First-principles data

At the evGW0@r2SCAN level, Ag3H2F [I4/mmm] shows a calculated minimum direct energy gap of 1.364 eV. According to PBEsol, Cs4LiI5 [R-3m, No. 166] has a calculated minimum direct energy gap of 3.596 eV. At the DD-RSH-CAM level, K2LuInO4 [P2/m, No. 10] shows a calculated minimum direct energy gap of 5.962 eV. At the r2SCAN+SOC level, Ga5P4As [R3m, No. 160] (on the lattice of Ga5P4Sb) shows a calculated minimum direct energy gap of 1.377 eV. Experiment gives GaP0.8As0.2 (alloy, F-43m) a smallest direct gap of 2.44 eV (polycrystal, 1e+17 carriers per cm³, 300 K, electroreflectance). At the r2SCAN+D4 level, H3SBr [R3m, No. 160] (-3% uniaxial strain along [1-100]) (remark: doubtful: it relaxed to a cell whose proportions differ from the given one's by over 8%) shows a calculated minimum direct energy gap of 4.906 eV. At the RS-DDH+SOC level, Ba3Lu2O6 [I4/mmm, No. 139] shows a calculated minimum direct energy gap of 4.629 eV. At the revM11 level, 1T-SnSe2 [P-3m1] (+4.5% uniaxial strain along [11-20], other dimensions held) shows a calculated minimum direct energy gap of 5.499 eV. As measured, unstrained SnSe2 (CdI2 type, P-3m1) has a smallest direct gap of 1.62 eV (single crystal, 300 K, forbidden direct transitions, optical absorption edge). At the mTASK level, Li2LaYTe4 [P2/m, No. 10] shows a calculated minimum direct energy gap of 2.309 eV. According to r²SCAN, BaMgAsH [P3m1, No. 156] has a calculated minimum direct energy gap of 2.702 eV. At the mTASK level, SrCoO6I [P312, No. 149] shows a calculated minimum direct energy gap of 2.609 eV. According to rVV10, SrCaBi4O8 [Cm, No. 8] (+2.4% biaxial strain in the (100) plane) has a calculated minimum direct energy gap of 2.395 eV. At the PBEsol0 level, Mg2Zn4S3Te3 [P3m1, No. 156] shows a calculated minimum direct energy gap of 1.947 eV. At the HSE06 level, Hg2SnTe2Se2 [P2, No. 3] (at 6 GPa) shows a calculated minimum direct energy gap of 0.752 eV. According to vdW-DF-C09, alpha-SrSiO3 [C2/c] (+0.8% biaxial strain in the (100) plane) has a calculated minimum direct energy gap of 4.685 eV. According to rVV10, AgNCO [Cmcm, No. 63] has a calculated minimum direct energy gap of 2.087 eV. At the evGW@r2SCAN level, Cd2Hg2ZnTe5 [R3m, No. 160] shows a calculated minimum direct energy gap of 0.929 eV. According to optB88-vdW, Cs3K2AuSb2 [R-3m, No. 166] (+2.4% biaxial strain in the (0001) plane, other dimensions held) has a calculated minimum direct energy gap of 1.179 eV. According to r²SCAN, BaSrMgMoO6 [F-43m, No. 216] (at 10 GPa) has a calculated minimum direct energy gap of 2.607 eV. At the GW (G₀W₀@r2SCAN) level, SnGe2S6 [C2/c, No. 15] shows a calculated minimum direct energy gap of 3.340 eV. At the HISS level, Cd2SSe [I41/amd, No. 141] (-0.75% biaxial strain in the (001) plane) shows a calculated minimum direct energy gap of 1.970 eV, a strain-induced change in total energy of 1.075 meV/atom and an average in-plane stress (tensile positive) of -1.089 GPa. According to PBEsol, La2O2Te [I4/mmm, No. 139] (+2.25% uniaxial strain along [110]) has a calculated minimum direct energy gap of 2.098 eV. According to PBE0, Y3Sc2In2N7 [R-3m, No. 166] has a calculated minimum direct energy gap of 2.890 eV. According to sX-LDA, Sc2AlN3 [P-3m1, No. 164] (+1.6% biaxial strain in the (0001) plane) has a calculated minimum direct energy gap of 2.844 eV. According to LDA, Cu2InScO4 [C2/m] has a calculated minimum direct energy gap of 1.217 eV. At the HISS level, ScAlN2 [Cm, No. 8] (on the lattice of ScGaN2) shows a calculated minimum direct energy gap of 4.670 eV. At the PBEsol level, GaAl3P2Sb2 [P-4m2, No. 115] shows a calculated minimum direct energy gap of 0.733 eV. At the LDA level, Al2GeTe [I-42d, No. 122] (+0.75% shear strain between [100] and [001]) shows a calculated minimum direct energy gap of 0.955 eV. According to HSE06, Rb3LuBrCl5 [P1, No. 1] has a calculated minimum direct energy gap of 5.996 eV. At the GLLB-SC level, CO2-I (at 4 GPa) shows a calculated minimum direct energy gap of 11.38 eV. According to GW (G₀W₀@PBE), BiSBr [P21/m, No. 11] (-0.8% biaxial strain in the (100) plane) has a calculated minimum direct energy gap of 2.720 eV. When BiSBr (Pnma) is measured, the smallest direct gap is 2.25 eV (nanostructure, optical absorption). At the AM05 level, SnGe2Se6 [C2/c, No. 15] shows a calculated minimum direct energy gap of 1.187 eV. At the HSE06 level, K2Li2SnTe4 [Fmm2, No. 42] (+3.6% biaxial strain in the (001) plane) shows a calculated minimum direct energy gap of 2.080 eV.